First-principles data

Crystal & Symmetry & System & Theory & Remark & Result & measured \\
\hline
Nb$_5$Au & P$\bar{1}$ & - & DFT (PBEsol) & - & K$_0$ 191 GPa & - \\
Ti$_3$Ir$_2$NiInAl$_2$ & Amm2 & neutral antisite Al on the Ir sublattice, 27-atom cell, from the pure elements & OFR2 & doubtful: it includes the strain energy of another functional's geometry & E$_{form}$ 1.58 eV & - \\
scheelite LuPO$_4$ & - & neutral Lu-site vacancy, 24-atom cell & HSE06 hybrid DFT & - & calculated largest spacing between adjacent energy levels near the Fermi level 6.400 eV; calculated gap between the highest occupied and lowest unoccupied levels 0.478 eV; total spin magnetic moment of the cell 3 μ_B; highest spin moment of any atom 0.451 μ_B & undoped LuPO4 (I41/amd): band gap = 8.27 eV (approximate value) \\
InGa3 & I4/mmm & (100) surface, 6.1 Å film & r2SCAN meta-GGA & - & surface formation energy 0.50 J/m^2 & - \\
ordered Sn$_{0.125}$Ge$_{0.625}$Si$_{0.25}$ & I$\bar{4}$ & - & GFN1-xTB (tight binding) & - & Voigt–Reuss–Hill shear modulus 34.26 GPa; Hill-averaged Young's modulus 89.04 GPa; elastic stiffness coefficient c$_{11}$ 108.3 GPa; elastic stiffness coefficient c$_{12}$ 56.18 GPa; elastic stiffness coefficient c$_{13}$ 57.10 GPa; elastic stiffness coefficient c$_{33}$ 108.2 GPa & - \\
ordered ZnTe$_{0.5}$S$_{0.5}$ & P$\bar{4}$m2 & - & r2SCAN+rVV10 & - & formation energy referenced to the F$\bar{4}$3m phases of ZnS and ZnTe 66.87 meV atom⁻¹ & - \\
tetragonal scheelite BiVO$_4$ & - & - & r2SCAN meta-GGA & - & cell parameter a 5.121 Å; lattice parameter c 11.62 Å; calculated density 7.059 g/cm3; mean NN distance 1.841 Å; separation of the closest pair of atoms 1.723 Å & a = 5.147, c = 11.722 Å (tetragonal scheelite type); BiVO4 (pucherite, Pbcn): density = 6.69 g/cm³ \\
La$_2$Pt$_3$InGa$_4$ & C222 & Pb-on-Ga substitution (site 1 of 3), 1 in 12 & r2SCAN meta-GGA & - & substitution energy 1.15 eV & - \\
TiFe2Si & Fm-3m & - & HSE03 & - & calculated direct band gap 1.887 eV & TiFe2Si (full Heusler L2_1, Fm-3m): band gap = 0.4 eV (film, 300 K, optical absorption) \\
MnRhPtAl(110) slab & F$\bar{4}$3m & 8.6 Å film & HLE17 & - & net spin moment 1.18 μB per atom & - \\
Ga$_4$Al$_2$N$_3$P$_3$ & R3 & As-on-N substitution, 1 in 6 & PET-OMat-S+D3(BJ) (machine-learned potential) & - & substitution energy 0.21 eV & - \\
Ga$_3$AlPAs$_3$ & Pc & Be-on-Al substitution, 1 in 4 & DFT (PBEsol) & - & substitution energy 0.69 eV & - \\
Zr$_3$RuLiZn & I4/mmm & - & DFT-LDA & doubtful: it includes the strain energy of another functional's geometry & heat of formation -0.22 eV atom⁻¹ & - \\
SrMnF$_6$ & R$\bar{3}$m & - & DFT (PBEsol) & - & m$_e$* 4.60 m0 & - \\
Fe5Sb3As & Imm2 & - & PET-OMat-S (machine-learned potential) & - & K$_0$ 91 GPa & - \\
V$_3$Mo$_8$(100) slab & C2/m & 14.1 Å film & r2SCAN+SOC & - & surface formation energy 3.30 J/m^2 & - \\
Ba$_3$GeO(001) slab & Pnma & 11.2 Å film & HSE06 hybrid DFT & - & calculated energy gap 0.30 eV & bulk Ba3GeO (orthorhombic inverse perovskite, Pnma): band gap = 0.58 eV (ceramic, 300 K, diffuse reflectance) \\
AuAg5Zn6 & Cmmm & - & PET-OMat-S (machine-learned potential) & - & K$_0$ 88 GPa & - \\
Hf$_5$CoZn$_4$(110) slab & P4/mmm & 6.8 Å film & r2SCAN meta-GGA & - & calculated energy gap 0.00 eV & - \\
La$_3$Te$_4$ & I$\bar{4}$3d & neutral He interstitial, 28-atom cell & r2SCAN meta-GGA & - & density of states N(E) averaged over approximately E$_F$ ± 0.4 eV 0.758 states/eV per atom & - \\
InSbSe3 & Cmc21 & sheet, 1 layer & TM & - & m$_e$* 0.27 m0 & - \\
IrCu$_2$O$_5$ & C2/c & S-on-O substitution (2-fold site), 1 in 30 & HSE06 hybrid DFT & doubtful: it includes the strain energy of another functional's geometry & substitution energy 1.75 eV & - \\
lithium azide (LiN$_3$) & - & (010) slab, 8.2 Å film & r2SCAN meta-GGA & - & VBM depth below vacuum 5.98 eV & - \\
PdAgO$_3$ & Cmmm & neutral O-site vacancy (3-fold site), 30-atom cell, from the pure elements & SevenNet-l3i5 (machine-learned potential) & - & E$_{form}$ 0.81 eV & - \\